First-principles data

With r²SCAN, we obtain for a two-dimensional structure of Hf2ZrS2Se4 (remark: doubtful) an ionization potential of 6.1 eV.
Calculations on wurtzite GaP (space group No. 186) (-0.8% axial strain in the [0001] direction) with PBEsol (remark: doubtful) yield a mean electronic dielectric constant ε_∞ of 10.34. Measurements on unstrained GaP (F-43m) find an electronic permittivity of 9.11 (300 K).
With PBEsol, we obtain for cubic Al3BAs4 (space group No. 215) a theoretical bandgap of 0.5 eV.
Calculations on trigonal In2AlGaN4 (space group No. 156) (+0.8% axial strain in the [11-20] direction) with PBEsol yield a mean transverse normal strain of -0.220 %.
With PET-OMAD-S+D3(BJ) (machine-learned potential), we obtain for orthorhombic Al3PAsSb (space group No. 44) (remark: without LO-TO splitting) a highest optical phonon frequency at Γ of 408 cm⁻¹.
With PBEsol, we obtain for a two-dimensional structure of Al2SeS an electron effective mass of 0.52 m0.
Calculations on tetragonal TiRhCu2Al8 (space group No. 89) with SevenNet-0 (machine-learned potential) (remark: doubtful: it relaxed to a cell whose proportions differ from the given one's by over 8%) yield a compression modulus of 102 GPa.
With PBEsol, we obtain for orthorhombic In3GaAs3Sb (space group No. 25) a volume of 28 Å^3/atom.
With r²SCAN, we obtain for rocksalt NaH (+1% isotropic strain within the (001) plane) a volume of 14 Å^3/atom. Experimentally, unstrained NaH (Fm-3m) has a volume of 14.53 Å³/atom (diffraction).
With PBE, we obtain for a two-dimensional structure of WS2 (keeping the WSe2 lattice) a theoretical bandgap of 0.8 eV.
Calculations on monoclinic Cd2Hg2S2TeSe (space group No. 6) (+0.8% axial strain in the [001] direction) with MACE-MPA-0+D3(BJ) (machine-learned potential) yield a strain energy of 0.188 meV atom⁻¹ and a tension-positive uniaxial stress of 0.261 GPa.
Calculations on Mg3ZnO4 (space group Pm-3m) with r²SCAN yield a polycrystalline transverse sound velocity of 5.199 km/s and a θ_D from elastic constants of 812.0 K.